Simulation summary

HSE06+D3 gives C4H6N4O3Se2 [P-1] (at 1 GPa) a V/N of 11 Å^3/atom.
MACE-MPA-0 (machine-learned potential) predicts that AgCu3Se2 [C2/m] has a V/N of 18 Å^3/atom.
DFT (PBEsol) gives Cs2SbF6 [No. 225] a V/N of 22 Å^3/atom.
rev-vdW-DF2 gives In3Al3Se2Te4 [No. 8] (under biaxial strain of +0.5% in the (001) plane) a V/N of 32 Å^3/atom.
r2SCAN meta-GGA gives BaSr2CaS4 [No. 65] (under biaxial strain of -2% in the (001) plane) a V/N of 27 Å^3/atom.
r²SCAN+D3(BJ) predicts that Zr2TiS4Se2 [No. 156] has a V/N of 22 Å^3/atom.
r2SCAN meta-GGA gives Sr2Mg2SiGe [No. 46] a V/N of 26 Å^3/atom.
PET-OMat-S (machine-learned potential) gives ZrRuMnAl [No. 216] (+0.8% [001] uniaxial strain) a V/N of 15 Å^3/atom.
DFT (PBEsol) predicts that uranium diarsenide (UAs2) [No. 62] (under biaxial strain of +1.2% in the (100) plane) has a V/N of 21 Å^3/atom. In experiments on unstrained UAs2 (P4/nmm), the volume is 21.15 Å³/atom (diffraction).
MACE-MPA-0 (machine-learned potential) gives CrCo5 [No. 65] a V/N of 11 Å^3/atom.
r²SCAN+D3(BJ) gives RuS4 [No. 15] a V/N of 22 Å^3/atom.
r2SCAN meta-GGA predicts that In5AlAs4Sb2 [P3m1] has a V/N of 30 Å^3/atom.